DFT results

Stillinger-Weber (force field) run on Hg₂SSe (P3m1) (remark: without LO-TO splitting) finished: highest Γ-point phonon frequency = 339 1/cm
rev-vdW-DF2 run on CuAu-ordered CuInTe₂ (P4̄m2) (remark: without LO-TO splitting) finished: highest Γ-point phonon frequency = 171 1/cm
DFT-r2SCAN run on ZrGeO4 (I-4m2) finished: computed smallest valence-to-conduction band gap at the same k-point = 4.016 eV
HSE06@PBE run on Al₂BiLaO₆ (P4₂/mcm) finished: computed smallest valence-to-conduction band gap at the same k-point = 4.395 eV
DFT-r2SCAN run on LiNaSe₂ (P6₃/mmc), keeping the NaLiS₂ lattice finished: mh* (harmonic average over directions) = 0.597 m_0
PET-MAD-S 1.6 (machine-learned potential) run on In2GaAl2N5 (R3m) finished: elastic modulus C44 = 68.32 GPa
DFT-r2SCAN run on FeO₆OsSr₂ (P4/mmm), 33% unlike-species pairs, P4/mmm ordering (remark: doubtful) finished: magnetic moment per atom = 0.52 μ_B/atom
HSEsol run on Cd₂SeTe (R3m), biaxially strained by +3% in the (0001) plane finished: computed smallest valence-to-conduction band gap at the same k-point = 1.015 eV
PBE+D3(BJ) run on PbFCl-type BrFSr, uniaxially strained by -1% along [110] (remark: doubtful) finished: mh* (harmonic average over directions) = 1.220 m_0
DFT-PBEsol run on BaO₆PbZr₂ (Pmm2), (100) in-plane biaxial strain of +3%, no out-of-plane cell relaxation finished: computed smallest valence-to-conduction band gap at the same k-point = 3.511 eV
DFT-HSE06 run on alpha-SeSn, uniaxially strained by +1.5% along [100] (remark: doubtful: the k-points may have missed a band edge, or a crossing of bands) finished: computed smallest valence-to-conduction band gap at the same k-point = 1.290 eV; vs measured: unstrained SeSn (orthorhombic (GeS-type, Pnma)): smallest direct gap 1.07 eV (single crystal, 20 K, photoreflectance)
PBE+U run on Cr₃KNbO₉ (Pmn2₁) finished: cell parameter a = 3.918 Å, b-axis length = 6.231 Å, length of lattice vector c = 14.79 Å
MACE-MPA-0 (machine-learned potential) run on AlW₂ (P4₂/mnm) finished: K0 = 254 GPa
DFT-PBE run on GeO₈SiSn₂ (Cmmm), biaxially strained by +4.5% in the (001) plane finished: computed E_gap = 0.73 eV
PET-OMat-S (machine-learned potential) run on Co₃Ru₂Si₁₀ (I4/mmm) finished: polycrystalline shear modulus in the Voigt-Reuss-Hill approximation = 57.71 GPa, Young's modulus (Voigt–Reuss–Hill average) = 155.1 GPa, elastic modulus C11 = 219.7 GPa, elastic modulus C12 = 118.5 GPa, elastic modulus C13 = 148.0 GPa, elastic modulus C33 = 225.2 GPa
DFT-PBEsol run on As₂Ga₄PSb (P4̄2m) finished: V/N = 23.7 A^3/atom
PW91 run on Co₃FeNi₃Pd (P4̄m2) finished: magnetic moment per atom = 1.21 μ_B/atom
RPBE run on Al₅InSb₆ (P31m) finished: V/N = 32.0 A^3/atom
DFT-PBE run on CdSnSSe (P4/mmm) finished: N(E) within ~0.2 eV of EF = 0.175 states/eV per atom, avg. Fermi velocity vF = 7.385 10⁵ m/s
PET-OMAD-S (machine-learned potential) run on Al6N3PAs2 (Cm), -3% uniaxial strain along [001] finished: V/N = 15.1 A^3/atom
PET-OMat-S (machine-learned potential) run on SrTiNi2Zn (Amm2), -2% biaxial strain in the (001) plane finished: V/N = 18.5 A^3/atom
DFT-PBEsol run on Al₄As₅Ga₂N (P3m1) finished: density = 4.271 g/cm³, mean nearest-neighbour (NN) spacing = 2.307 Å, cell parameter a = 3.874 Å, length of lattice vector c = 19.02 Å, average N-site bond length (4 nearest neighbors) = 2.170 Å
DFT-PBEsol run on Bi₂FeO₆Sc (R3) (remark: not the ground state; doubtful) finished: average electron effective mass = 3.37 m_0
DFT-r2SCAN run on Ag₃Pd₃Sn₂ (Pmm2), (100) in-plane biaxial strain of -2.4%, no out-of-plane cell relaxation finished: mean nearest-neighbour (NN) spacing = 2.783 Å, distance from silver to the closest atom in its first coordination shell = 2.757 Å, distance from Ag to its farthest first-shell neighbor = 2.937 Å
MACE-MPA-0 (machine-learned potential) run on hexagonal close-packed Cd finished: V/N = 23.0 A^3/atom; vs measured: volume 21.59 Å³/atom (diffraction)
r²SCAN+rVV10 run on N₆Nb₄TaZr (C2/m), external pressure of 2.5 GPa finished: N(E) within ~0.4 eV of EF = 0.290 states/eV per atom
DFT-PBE run on Si3N2P2 (P21/m) (remark: doubtful: it includes the strain energy of another functional's geometry) finished: E_form = -0.34 eV/atom
DFT-PBEsol run on O₄TiW (Cmmm) finished: cell parameter a = 6.631 Å, b-axis length = 6.859 Å, length of lattice vector c = 2.841 Å, density = 7.601 g/cm³, mean nearest-neighbour (NN) spacing = 1.971 Å, distance from titanium to the closest atom in its first coordination shell = 1.965 Å
PBE+D3(BJ) run on FK₃Te (Pm3̄m), biaxially strained by +1.2% in the (001) plane finished: computed smallest valence-to-conduction band gap at the same k-point = 2.395 eV
MACE-MPA-0 (machine-learned potential) run on C₄SiSn (P3m1) finished: V/N = 10.3 A^3/atom
DFT-PBEsol run on Cu₈O₃S (P4̄2m) finished: mh* (harmonic average over directions) = 0.343 m_0
SevenNet-0 (machine-learned potential) run on InAlZnO4 (R3m), +2% biaxial strain in the (0001) plane finished: V/N = 11.9 A^3/atom